Task: estimate the LDA result for Li3 O4 Sb1 (space group I4/mmm).
Answer: hole eff. mass (directional harmonic avg.) 1.193 m₀

Q: What does MS2 give for O5 Sr2 Y2 (space group P4/mmm) (remark: doubtful)?
A: The hole eff. mass (directional harmonic avg.) is 1.288 m₀.

Q: What does PBEsol give for Na1 Nb1 O6 W1 (space group P-421m) ((001)-plane biaxial strain: +0.5%) (remark: doubtful)?
A: The hole eff. mass (directional harmonic avg.) is 3.868 m₀.

Task: estimate the PBEsol result for Ca2 F2 Te1 (space group P-3m1) (remark: doubtful).
Answer: hole eff. mass (directional harmonic avg.) 0.569 m₀

Task: estimate the PBEsol result for As2 Ba2 Cu1 Li1 (space group P-6m2).
Answer: hole eff. mass (directional harmonic avg.) 0.125 m₀

Q: What does r2SCAN+D3(BJ)-ATM give for GeH3Cl (space group Cmc21) (remark: doubtful)?
A: The hole eff. mass (directional harmonic avg.) is 1.448 m₀.

Task: estimate the PBEsol result for BeCdSe2 (space group I-42d).
Answer: hole eff. mass (directional harmonic avg.) 0.355 m₀, Voigt–Reuss–Hill shear modulus 29.20 GPa, isotropic Young's modulus in the Voigt–Reuss–Hill (VRH) scheme 76.10 GPa, c11 95.76 GPa and c12 53.17 GPa

Task: estimate the PBEsol result for Ag2 Ga2 S5 Zn1 (space group Cm) ((001)-plane biaxial strain: -1.5%).
Answer: hole eff. mass (directional harmonic avg.) 0.706 m₀, ΔE vs. the undeformed cell 2.568 meV per atom and average in-plane stress (tensile positive) -1.268 GPa

Q: What does PBEsol give for Cl1 Na1 (space group R3m)?
A: The hole eff. mass (directional harmonic avg.) is 2.132 m₀, the Voigt–Reuss–Hill shear modulus is 2.26 GPa, the isotropic Young's modulus in the Voigt–Reuss–Hill (VRH) scheme is 6.51 GPa, the c11 is 22.95 GPa and the c12 is 18.26 GPa.
When Cl1 Na1 (halite, Fm-3m) is measured, the shear modulus is 14.9 GPa (isotropic polycrystalline average). When Cl1 Na1 (rock salt, Fm-3m) is measured, the Young's modulus is 40 GPa.

Task: estimate the AM05 result for Mn4Si7 (space group P-4c2) (+0.8% uniaxial strain along [001]).
Answer: hole eff. mass (directional harmonic avg.) 1.902 m₀

Q: What does r2SCAN+D3(BJ)-ATM give for CH2Br2 (space group C2/c) (remark: doubtful)?
A: The hole eff. mass (directional harmonic avg.) is 3.532 m₀.

Q: What does PBEsol give for Al2 Cd1 O4 (space group Imma) ((001)-plane biaxial strain: +1.5%)?
A: The hole eff. mass (directional harmonic avg.) is 1.091 m₀, the ΔE vs. the undeformed cell is 3.653 meV per atom and the average in-plane stress (tensile positive) is 3.604 GPa.

Q: What does r²SCAN give for Ba2 Co1 O2 S2 Zn1 (space group P3m1)?
A: The hole eff. mass (directional harmonic avg.) is 2.800 m₀ and the maximum atom-resolved spin moment is 2.506 μ_B.

Task: estimate the PBEsol result for MgCd6S7 (space group R3m).
Answer: hole eff. mass (directional harmonic avg.) 0.390 m₀

Task: estimate the r2SCAN+D3(BJ) result for Au1 Cl3 (space group P21/c) (+3% biaxial strain in (001), no Poisson relaxation) (remark: doubtful).
Answer: hole eff. mass (directional harmonic avg.) 2.622 m₀

Q: What does TASK give for Cl1 I2 Li3 (space group Imm2)?
A: The hole eff. mass (directional harmonic avg.) is 1.166 m₀.

Task: estimate the PBEsol result for orthorhombic FeSi2 ((100)-plane biaxial strain: +1.5%).
Answer: hole eff. mass (directional harmonic avg.) 0.258 m₀, ΔE vs. the undeformed cell 7.872 meV per atom and average in-plane stress (tensile positive) 6.725 GPa
Measurements on unstrained FeSi2 (Cmce) find a hole mass of 0.9 m_e (multi-band fit to Udono's measured conductivity).

Q: What does optB88-vdW give for Cu2GaAlO4 (space group P-3m1) (remark: doubtful)?
A: The hole eff. mass (directional harmonic avg.) is 4.523 m₀.

Task: estimate the PBEsol result for AgGaSO (space group P1) (P1 order with 60% unlike pairs).
Answer: hole eff. mass (directional harmonic avg.) 1.529 m₀

Q: What does r²SCAN give for Ba4Ge3O10 (space group I4/mmm) (remark: doubtful)?
A: The hole eff. mass (directional harmonic avg.) is 1.377 m₀.

Q: What does r²SCAN give for Ge1 La1 N2 O2 Sc1 (space group P3m1) (remark: doubtful)?
A: The hole eff. mass (directional harmonic avg.) is 1.537 m₀.

Task: estimate the optB88-vdW result for C2 Ca1 (space group I4/mmm).
Answer: hole eff. mass (directional harmonic avg.) 2.849 m₀

Q: What does r2SCAN+D3(BJ) give for Hf2 S5 Se3 Zr2 (space group Pm) (applied [100]–[010] shear of +3%)?
A: The hole eff. mass (directional harmonic avg.) is 0.306 m₀, the ΔE vs. the undeformed cell is 3.661 meV per atom and the shear stress component is 1.656 GPa.

Task: estimate the GLLB-SC result for CF4 phase II (pressurized to 6 GPa) (remark: doubtful).
Answer: hole eff. mass (directional harmonic avg.) 5.528 m₀